Computed values

According to DFT (LDA), a LaScO₃(112̄0) slab (#187) (17.8 Å slab) has an ionisation energy of 5.22 eV.

At the DFT-PBEsol level, CrFe₃Sb₄ (#164) shows a lattice parameter a of 3.939 angstrom, a unit-cell edge length c of 10.25 angstrom, a crystal density of 8.514 g/cm³, an average distance from each atom to its closest neighbor of 2.547 angstrom and a shortest nearest-neighbor distance of 2.463 angstrom.

At the DFT (LDA) level, ZrSn₂PtSe₈ (#5) shows a directionally averaged hole effective mass (harmonic mean) of 0.358 m0.

According to DFT-HSE06, a neutral interstitial Li atom in Ag₃As₂O₈ (#2) (26-atom cell, chemical potentials of the pure elements) (remark: doubtful: it includes the strain energy of another functional's geometry) has an E_form of -4.08 eV.

At the HISS level, α-PbO2-type GeO₂ shows a theoretical maximum gap around the Fermi energy of 5.199 eV and a theoretical HOMO-LUMO gap of 5.199 eV. Experimentally, GeO2 (rutile, P42/mnm) has a band gap of 4.68 eV.

According to r²SCAN+D3(BJ), the neutral Sb vacancy (site 4 of 4) in Sb₄Te₂Se (#12) (supercell of 42 atoms) has a theoretical HOMO-LUMO gap of 0.000 eV.

According to DFT-HSE06, a Zn₂CdTe₃(100) slab (#36) (13.1 Å slab) has a CBM depth below vacuum of 3.36 eV.

At the rSCAN level, a neutral Pd vacancy in La2Pt3PdSn2 (P3m1) (32-atom cell) shows an electronic density of states near the Fermi level (within about 0.4 eV) of 0.584 states/eV per atom.

According to DFT-HSE06, a thin (001)-oriented layer of YPt₄Ge (thickness ≈ 14 Å, indices referred to the ordered cell, La substituted for the outermost Y) has a vacuum work function of 3.21 eV.

At the optPBE-vdW level, TaNb₂WS₈ (#44) shows an electronic density of states near the Fermi level (within about 0.4 eV) of 0.565 states/eV per atom.

According to r²SCAN+SOC, an In-for-Au substitution in Au₂Bi₃ (#194) (on 1 of 12 sublattice sites) has an electronic density of states near the Fermi level (within about 0.4 eV) of 0.414 states/eV per atom.

At the SOGGA level, Bi substituting for Te in a sheet of Ga2S2Te (1 in 12) shows an electronic density of states near the Fermi level (within about 0.4 eV) of 0.230 states/eV per atom.

At the PET-OMAD-S (machine-learned potential) level, In₃S₄ (#65) shows a volume of 22.3 Å3/atom. Experimentally, In3S4 (Fd-3m) has a volume of 22.02 Å³/atom (diffraction).

At the DFT-PBEsol level, a (0001) film of Fe2Al (about 10 Å thick ({111} on the underlying cubic axes), with Cr for the outermost Fe) shows an average distance from each atom to its closest neighbor of 2.448 angstrom, a separation of the outermost nuclei along the surface normal of 9.558 angstrom and a shortest interatomic distance between a substituted site and the remainder of the film of 2.507 angstrom.

At the DFT-PBEsol level, a Ca₃Mg₄(101̄0) slab (#176) (8.1 Å slab) shows a surface energy σ of 0.64 J/m².

At the BEEF-vdW level, U₃Ga₅ (#65) shows a bulk elastic modulus of 101 GPa.

According to DFT-PBEsol, Mg₂Co₃Ga (#194) has a lattice parameter a of 4.869 angstrom, a unit-cell edge length c of 7.842 angstrom, a crystal density of 6.087 g/cm³, an average distance from each atom to its closest neighbor of 2.520 angstrom and a shortest nearest-neighbor distance of 2.345 angstrom.

According to DFT-PBEsol, a Zr₅Se₄(001) slab (#87) (5.4 Å slab) has a surface energy σ of 1.32 J/m².

According to r²SCAN+SOC, an In-for-Hf substitution (13-fold site) in Hf₅Te₄ (#87) (on 1 of 15 sublattice sites) has an electronic density of states near the Fermi level (within about 0.4 eV) of 0.520 states/eV per atom.

According to DFT-PBEsol, a neutral Al antisite on the Ti site (next to 10 Al and 2 Ti) in Ti₃Al₇ (#2) (supercell of 30 atoms) has an electronic density of states near the Fermi level (within about 0.4 eV) of 0.476 states/eV per atom.

At the BLYP level, a Sn-for-Sb substitution in Nb₂CSb (#166) (on 1 of 13 sublattice sites) shows an electronic density of states near the Fermi level (within about 0.4 eV) of 0.673 states/eV per atom.

According to DFT-r2SCAN, a thin (001)-oriented layer of Ta₄Au (approx. thickness: 11 Å, orientation: {110} (parent cubic basis), substitution: V for outermost Ta) has a vacuum work function of 4.41 eV.

At the DFT-PBEsol level, Ga₂AlAs₃ (#22) shows a formation energy of -0.06 eV atom⁻¹.

At the optB88-vdW level, a W-for-Sc substitution (next to 3 C) in Sc₃GaCN (#164) (on 1 of 18 sublattice sites) shows an electronic density of states near the Fermi level (within about 0.4 eV) of 0.414 states/eV per atom.